Computed values

* Sn2S3Se (P3m1): HSE06@PBE calculated minimum direct energy gap 1.874 eV
* Ca₃HfZrO₇ (I4mm, tetragonal): r2SCAN mass per unit volume 4.965 g/cm3, avg. NN distance rNN 2.136 Å, unit-cell parameter a 4.082 Å, c-axis lattice parameter 20.15 Å, mean bond length between the Zr site and its 6 nearest neighbours 2.052 Å
* C15 LaNi2 (Fd-3m): optPBE-vdW bulk modulus B 98 GPa
* Ta₃B₄ (Immm, orthorhombic): MACE-MPA-0 (machine-learned potential) volume 10 Å³/atom [measured: volume 10.30 Å³/atom (diffraction)]
* Ruddlesden-Popper Sr2TiO4 (I4/mmm), +4.5% uniaxial strain along [110]: GW (G0W0 from PBEsol) calculated minimum direct energy gap 3.907 eV
* Au₄Ag₂In₃ (C2/m, monoclinic): TM (remark: doubtful: it relaxed to a cell whose proportions differ from the given one's by over 8%) E_form -0.1 eV/atom
* Al₇Sb₅As₂ (R3m, rhombohedral), biaxially strained by -1% in the (0001) plane: PET-OMAD-S (machine-learned potential) volume 27 Å³/atom
* CdHg₃S₂Te₂ (R3m, rhombohedral), uniaxial strain ∥ [11̄00]: +1%: r2SCAN volume 31 Å³/atom
* HfZrTi2As2 (I4mm): HSE06 calculated energy gap 0.0 eV
* Sn2GeSi5 (Amm2): PET-MAD-S 1.6 (machine-learned potential) bulk modulus B 70 GPa
* PrScOS₂ (P4/nmm, tetragonal): PBEsol+SOC D(E) averaged from about 0.2 eV below to about 0.2 eV above EF 1.551 states/eV per atom, maximum local spin moment 1.656 μ_B, magnitude of the largest atomic orbital magnetic moment 1.624 μ_B
* YPtPdIn (P6₃mc, hexagonal): MACE-MPA-0 (machine-learned potential) bulk modulus B 103 GPa
* Hf₃C₂Sb (P6₃/mmc, hexagonal), biaxially strained by +0.75% in the (0001) plane: PBEsol volume 15 Å³/atom
* CsRbPdSi2 (P3m1): r2SCAN (remark: doubtful) mean clamped-ion dielectric constant 8.635, polarization-averaged long-wavelength refractive index 2.938
* Ce2NOCl (P21/m): PBEsol volume 19 Å³/atom
* La2YCu3O6 (C2/m), +3% biaxial strain in the (001) plane: PBEsol volume 17 Å³/atom